## Na2Zn2O3 in P21/c, #14, neutral oxygen vacancy (6-fold site), 28-atom supercell, elemental reference states
MACE-MPA-0 (machine-learned potential) results
ΔEf: 4.29 eV

## Ga2PAs in P3m1
PBE0 results
calculated widest band gap in the vicinity of the Fermi level: 2.408 eV
calculated energy gap between occupied and unoccupied states: 2.408 eV
observed: GaP0.5As0.5 (alloy, F-43m): band gap 2.05 eV

## AlGaP2 in P-4m2, #115
CHGNet 0.3.0 (machine-learned potential) results
mean atomic volume: 20.9 Å3/atom

## vanadium(IV) selenide (VSe2) in P-3m1, #164, two-dimensional structure, 2-layer
r²SCAN+D3(BJ) results
workfunction: 5.18 eV
observed: VSe2 (P-3m1): work function 5 eV (film, 1 layer, 300 K, synchrotron photoemission)

## strontium carbonate (SrCO3) in Pnma, #62, (110) surface, thickness t = 11.2 Å
revPBE results
remark: doubtful: it includes the strain energy of another functional's geometry
specific surface energy: 0.46 J m⁻²

## CdSbS2Br in C2/m, #12, selenium incorporated on the bromine sublattice, 16.7% Se doping
AM05 results
remark: doubtful: the moment doesn't fit the electron count, so bands are partly filled on this k-mesh
total spin magnetic moment of the cell: 0.620 μ_B
highest spin magnetic moment among all atomic sites: 0.162 μ_B

## InBP2 in P-4m2, Ge substituting for In, 1 in 8
PET-OMat-S (machine-learned potential) results
energy of substitution: 0.21 eV

## SnGeO4 in P-421m, #113, neutral hydrogen interstitial, simulation box of 24 atoms
GGA-PBEsol results
maximum host-atom displacement: 0.288 Å

## Ni2AlSb(110) slab in Pmm2, #25, thickness t = 9.6 Å
PET-OMat-S (machine-learned potential) results
specific surface energy: 0.58 J m⁻²

## silicon(IV) oxide (SiO2), thin film exposing the (001) face, thickness ≈ 7 Å, S substituted for the outermost O
GGA-PBE results
average distance from each atom to its closest neighbor: 1.675 Å
z_max − z_min of the atomic positions: 7.757 Å
distance from a substituted site to the nearest host atom in the film: 1.943 Å

## 2H-SiC in P63mc, neutral C-on-Si antisite, 48-atom cell, C-rich
GGA-PBE results
ΔEf: 2.94 eV

## RhSn(001) slab in P213, #198, thickness t = 10.3 Å
GGA-PBEsol results
calculated energy band gap: 0.00 eV